Computed values

Within an optimally tuned hybrid (PBE-based, with a spin-orbit correction), Y2ZrO5 (#62) is found to have a theoretical lowest direct band gap minus fundamental band gap from the optimally tuned hybrid of 0.00 eV.

Within DFT (r2SCAN), the (0001) surface of Hf2Zr2C3O (R-3m) is found to have an electron work function of 4.11 eV.

Within hybrid DFT (HSE06), MgNb2O6 (#136) is found to have a theoretical E_gap of 3.58 eV. Measurements on MgNb2O6 (Pbcn) find an optical gap of 4.2 eV (single crystal, 15 K, optical absorption edge).

Within DFT (r2SCAN), orthorhombic Mo2NiB2 is found to have a K_0 of 315 GPa.

Within DFT (r2SCAN), the TiFe(1 1 1) surface (#221) (ISPIN = 1) is found to have an electron work function of 3.71 eV.

Th2AsTe (#166) was studied in r2SCAN+rVV10, where its E_f equals -1.44 eV per atom.

rock-salt ScAs (Fm-3m) was studied in phonons alone in r2SCAN, at 300 K, where its electron λ_mfp (300 K, r2SCAN, any SOC correction applied) equals 29.6 nm and its phonon-limited electrical resistivity at 300 K (r2SCAN, including any spin-orbit correction) equals 18.33 μΩ·cm.

Li2Cr(CO3)(PO4) (#4) was studied in r2SCAN+U, where its volume equals 10.7 Å³ per atom.

Gd3WO6(BO3) (#173) was studied in DFT (r2SCAN) (remark: the magnetic order is undecided), where its net magnetic moment μ equals 0.50 Bohr magnetons per atom.

Tb4FeGa12 (Im-3m) was studied in DFT (r2SCAN), where its density equals 8.12 g/cm^3, its ΔE vs. competing phases equals 9 meV per atom and its total density of states (TDOS) at E_F equals 0.25 per eV per atom.

The (201) surface of Na2NbF7 (C2/c) was studied in DFT (r2SCAN), where its surface energy equals 0.30 J/m2.

Li2SnN2 (P-3m1) was studied in DFT (r2SCAN), where its K_0 equals 127 GPa.

AgScSe2 (#19) was studied in perturbation theory (r2SCAN), where its electronic contribution to the dielectric constant as entered in AMSET equals 9.6.

Within Boltzmann transport at a constant relaxation time (r2SCAN's bands fitted to HSE06's, with spin-orbit coupling), warwickite MgGaO(BO3) (temperature: 900, bands: hse06, doping: 19) is found to have a thermopower at 900 K for 10¹⁹ cm⁻³ hole doping within the constant scattering time approximation of 575 uV/K, a conductivity effective mass m*_c for 10¹⁹ cm⁻³ p-type doping at 900 K of 4.10 m_0, a N_v*K* (p-type, 10¹⁹ cm⁻³, 900 K) of 0.6, a p-type PF_max (900 K, τ = 10 fs) of 19.5 μW/(cm K²), a doping-optimized p-type power factor along the most favorable axis at 900 K for a 10 fs scattering time of 34.0 μW/(cm K²) and a p-type PF_best/PF_worst at 900 K and the optimal doping for the best axis of 13.7.

The (101) surface of LaAsTe (Pnma) was studied in r2SCAN+rVV10, where its surface energy equals 0.84 J/m2.

Within r2SCAN+rVV10, ordered BeTe0.6Se0.4 (#5) is found to have a net magnetic moment μ of 0.00 Bohr magnetons per atom.

Within DFT (r2SCAN), Ca5YO6 (#12) is found to have a ρ(300 K) for 8 nm × 8 nm wire (r2SCAN, SOC-corrected where applicable) of 53.9 μΩ·cm, a Drude relaxation time at 300 K of 18.4 fs, a r2SCAN Ziman electron-phonon resistivity at 77 K, SOC-corrected where applicable of 0.91 μΩ·cm, a ħω_p (r²SCAN) of 3.44 eV, a (1/ρ)(dρ/dT) of the phonon-limited resistivity at 300 K in r2SCAN with any SOC correction of 0.459 % per K and a r2SCAN electrical resistivity anisotropy ratio (max/min, including any SOC correction) of 1.07.

Within perturbation theory (r2SCAN), Mo2Te3Se (P3m1) is found to have an electronic contribution to the dielectric constant as entered in AMSET of 15.1.

Within DFT (r2SCAN), the (20-1) surface of In2HfS3 (P21/m) is found to have a surface energy of 0.11 J/m2.

PdCd2In (P63/mmc) was studied in r2SCAN, from the Fermi surface, where its mean plasma frequency equals 6.39 eV.

Within DFT (r2SCAN), Nb3SiC (#63) is found to have a superconducting gap variation across the Fermi surface (r2SCAN, SOC-corrected where applicable) of 47 %, a r2SCAN London penetration depth λ_L in the clean limit, including any SOC correction of 65 nm, a clean-limit coherence length (r2SCAN, with any SOC correction) of 331 nm, a λ⟨ω²⟩ (r2SCAN, with any SOC correction) of 528 meV² and an Allen-Dynes logarithmic average frequency ω_ln (r2SCAN, any SOC correction included) of 24.9 meV.

Li2Ni3Zn4 (#164) was studied in phonons alone in r2SCAN, at 300 K, where its electron mean free path λ at 300 K (r2SCAN) equals 10.7 nm.

RuTeSe (P213) was studied in r2SCAN's bands fitted to HSE06's (with spin-orbit coupling), where its bandgap of the input band structure (HSE06 with SOC) equals 1.09 eV.

half-Heusler YPdSb (#216) was studied in hybrid DFT (HSE06), where its theoretical E_gap equals 0.44 eV.